Q: What does LDA give for NiAs-type NbS (P63/mmc) (+2% uniaxial strain along [1-100], other dimensions held) (remark: without LO-TO splitting)?
A: The top optical phonon is 393 cm-1.

Q: What does PET-OMAD-S (machine-learned potential) give for Ga7NSb6 (I-4m2) (on the lattice of Ga7NAs6) (remark: without LO-TO splitting)?
A: The top optical phonon is 431 cm-1.

Task: estimate the MACE-MPA-0 (machine-learned potential) result for Ni2CuIn3 intermetallic (Cmmm) (remark: without LO-TO splitting).
Answer: top optical phonon 216 cm-1

Q: What does LDA give for gallium sulfide (GaS) (R-3m) ([11-20]–[0001] shear strain: +1.5%) (remark: without LO-TO splitting)?
A: The top optical phonon is 368 cm-1.
Measurements on GaS (3R rhombohedral R-3m) find a highest zone-centre phonon of 362 cm⁻¹ (film, Raman).

Q: What does PBEsol give for ordered Ba0.5Ca0.5HfO3 (Imm2) (remark: without LO-TO splitting)?
A: The top optical phonon is 794 cm-1.

Q: What does r2SCAN give for Cd4HgTe5 (R3m) (+4.5% shear strain between [11-20] and [0001]) (remark: without LO-TO splitting)?
A: The top optical phonon is 156 cm-1.

Q: What does SevenNet-0 (machine-learned potential) give for InAl4BSb6 (P3m1) (remark: without LO-TO splitting)?
A: The top optical phonon is 467 cm-1.

Q: What does PET-MAD-S 1.6 (machine-learned potential) give for Sc2NbZn intermetallic (P4/mmm) (in the Sc2ZrZn lattice) (remark: without LO-TO splitting)?
A: The top optical phonon is 182 cm-1.